DFT results

Task: estimate the MACE-MPA-0 (machine-learned potential) result for Ca2LaTaO6 (R-3).
Answer: min. optical phonon freq. at Γ (imag. as negative) 113.7 1/cm

Task: estimate the DFT-LDA result for cubic Cu4NiTa (F-43m) (on the lattice of TaPtCu4).
Answer: electronic density of states near the Fermi level (within about 0.2 eV) 0.642 states/eV per atom

Task: estimate the PET-OMAD-S (machine-learned potential) result for monoclinic ScInCu2O4 (P2/m).
Answer: direction-averaged lattice contribution to the thermal conductivity at 300 K 8.769 W/(m K) and mean phonon thermal conductivity κph at 300 K, excluding phonon-isotope scattering 8.846 W/(m K)

Task: estimate the GGA-PBEsol result for tetragonal ZnCdCa2O4 (I-42m).
Answer: me* 0.30 m₀

When In0.75Ga0.25P (P63mc) is measured, the band gap is 1.6 eV (nanostructure, 10 K, photoluminescence assigned to band-to-band emission).
Q: What does BEEF-vdW give for monoclinic ordered In0.75Ga0.25P (Pm)?
A: The theoretical band-gap energy is 0.7 eV.

Q: What does PET-MAD-S 1.6 (machine-learned potential) give for SrLaPd2P2 (P-3m1)?
A: The heat of formation is -1.3 eV atom⁻¹.

Task: estimate the PBEsol+D3(BJ) result for rhombohedral NaClF6 (R-3).
Answer: hole eff. mass (directional harmonic avg.) 1.749 m₀, isotropic shear modulus μ (Hill approximation) 5.65 GPa, isotropic Young's modulus in the Voigt–Reuss–Hill (VRH) scheme 15.61 GPa, elastic stiffness coefficient c11 23.15 GPa and elastic stiffness coefficient c12 16.98 GPa

Task: estimate the HSEsol result for RhPt2Zn (Cmmm) (-3% biaxial strain in the (001) plane).
Answer: electronic density of states near the Fermi level (within about 0.2 eV) 0.539 states/eV per atom, ⟨vF⟩ 6.212 10⁵ m/s, strain energy 33.26 meV/atom and average in-plane stress (σxx + σyy)/2 (tensile > 0) -14.01 GPa

Task: estimate the DFT-LDA result for trigonal Al5Ru (P-3m1).
Answer: electronic density of states near the Fermi level (within about 0.2 eV) 0.445 states/eV per atom

Task: estimate the PBEsol+DMFT result for Nb4Mo3Ni (Pmmm).
Answer: largest persistent d-electron local moment in the paramagnet 0.185 μB, instantaneous d-shell moment (maximum over sites) 1.736 μB and ratio of the quasiparticle effective mass to the band mass 1.213

Task: estimate the GGA-PBEsol result for rhombohedral SnZnCl6 (R-3).
Answer: θD from the mean sound velocity 260.6 K

Task: estimate the HSE06 hybrid DFT result for tetragonal Al3Au4Hf (P4/mmm).
Answer: theoretical band-gap energy 0.0 eV